Simulation summary

According to DFT (LDA), Cu7 Si2 (#164) has a reflectance R at λ = 589 nm of 48.13 %, a refractive index at a wavelength of 589 nm of 2.498, an imaginary refractive index (589 nm) of 2.651, a refractive index at a wavelength of 193 nm of 1.582 and an imaginary refractive index (193 nm) of 2.049. According to rMS-RPBEl, Au2 La1 Pt1 (#15) (P = 3 GPa) has a N(E) within ~0.2 eV of EF of 0.441 states/eV per atom. At the PET-OMAD-S (machine-learned potential) level, C26H12Cl4GaTe14 (#11) (remark: doubtful: it includes the strain energy of another functional's geometry) shows a ΔHf of 0.32 eV atom⁻¹. According to AM05, Ga1 Pt4 Sc5 (#123) has a calculated band gap of 0.00 eV. According to TPSS, Be1 Cd3 S4 (#215) has a ΔHf of -0.69 eV atom⁻¹. According to DFT (PBEsol), Cu2CoSnS4 (Fmm2) has an a-axis lattice constant of 7.525 Å, a lattice parameter b of 7.559 Å, a lattice parameter c of 10.48 Å, a density of 4.827 g/cm3 and a mean nearest-neighbour (NN) spacing of 2.251 Å. Experiment gives Cu2CoSnS4 (tetragonal, I-42m) a density of 4.577 g/cm³ (calculated from lattice parameters, X-ray). According to DFT (LDA), Ag1 Mg2 Ni1 (#225) has a N(E) within ~0.2 eV of EF of 0.408 states/eV per atom, a ⟨vF⟩ of 8.225 10⁵ m/s, a polycrystalline shear modulus in the Voigt-Reuss-Hill approximation of 38.72 GPa, an E_Hill of 102.6 GPa, a c11 of 117.5 GPa and a c12 of 87.26 GPa. According to DFT (r2SCAN), Cu1 Ga2 Mg6 (#189) has a ΔHf of -0.12 eV atom⁻¹. According to PET-MAD-S 1.6 (machine-learned potential), Au8 Ge1 (#139) has a B0 of 114 GPa. According to DFT (r2SCAN), Hf6ZrTiO2 (P4/mmm) has a calculated band gap of 0.00 eV. At the DFT (r2SCAN) level, NaC (Immm) shows a ΔHf of 0.05 eV atom⁻¹. When Na2C2 (I41/acd) is measured, the formation enthalpy is 17.18 kJ/mol (298 K). According to DFT (r2SCAN), Pt7 Ti1 (#139) (biaxially strained by +0.5% in the (001) plane) has a lattice strain Δd/d0 of the (001) planes of -0.603 %. At the PBEsol+DMFT level, Ti4CoCu (P4/mmm) (-1% biaxial strain in the (110) plane) shows a highest long-lived on-site d-electron moment in the paramagnetic (PM) phase of 0.289 μ_B, a maximum equal-time d-shell moment of 1.673 μ_B and a quasiparticle mass enhancement of 1.318. At the DFT (PBEsol) level, Ga3 Ti4 V1 (#139) (remark: without LO-TO splitting) shows a highest-frequency Γ mode without LO–TO splitting of 297 1/cm. According to PET-MAD-S 1.6 (machine-learned potential), vacancy-ordered double perovskite Cs2TeBr6 (+1.5% axial strain in the [001] direction) has a mean atomic volume of 37.7 Å³ per atom. In the lab, unstrained Cs2TeBr6 (Fm-3m) shows a volume of 35.85 Å³/atom (diffraction). According to SevenNet-l3i5 (machine-learned potential), Au1 Cu3 Li6 (#5) has a mean atomic volume of 14.1 Å³ per atom. At the r2SCAN-L level, Nb2SnVS8 (Pmm2) shows a N(E) within ~0.4 eV of EF of 0.354 states/eV per atom and a largest local magnetic moment (spin contribution) of 1.243 μ_B. According to hybrid DFT (HSE06), CuAu-type NiPt ((100) plane strained biaxially by +2.4%, remaining dimensions unchanged) has a net magnetic moment μ of 0.76 μB per atom. Experimentally, unstrained NiPt (disordered, Fm-3m) has a saturation moment per atom of 0.25 μB (disordered, vibrating sample magnetometer). At the HSE06+D3 level, C3H3N7O3 (#2) (biaxially strained by +1.6% in the (100) plane) shows a d_max from H to its first coordination shell of 1.090 Å and a lattice strain Δd/d0 of the (100) planes of -0.794 %. At the HSE06+BSE level, Bi1 Nb1 O6 Sr2 (#12) shows an index of refraction at 589 nm (excitons included) of 2.582. At the hybrid DFT (HSE06) level, F6 Hf1 Na2 (#71) shows a calculated band gap of 8.71 eV. At the r2SCAN0 level, B1 C5 Cl2 Mn1 O5 (#43) (P = 2 GPa) shows a calculated band gap of 6.00 eV. At the DFT (r2SCAN) level, BaSrBi4O12 (C2/m) (+1.6% biaxial strain in the (001) plane, other dimensions held) shows a conduction-band effective mass of 0.43 m0. At the DFT (r2SCAN) level, fct CoPt ([100], [001] shear strain component = +1.12%) shows a N(E) within ~0.2 eV of EF of 0.755 states/eV per atom, a ⟨vF⟩ of 4.514 10⁵ m/s, a DOS spin polarization near EF of -60.67 %, a largest local magnetic moment (spin contribution) of 2.166 μ_B, an E(ε) − E(0) of 0.679 meV/atom and a shearing stress of 1.419 GPa. Experiment gives CoPt (P4/mmm) an ordered moment of 1.7 μB (for Co, on a powder).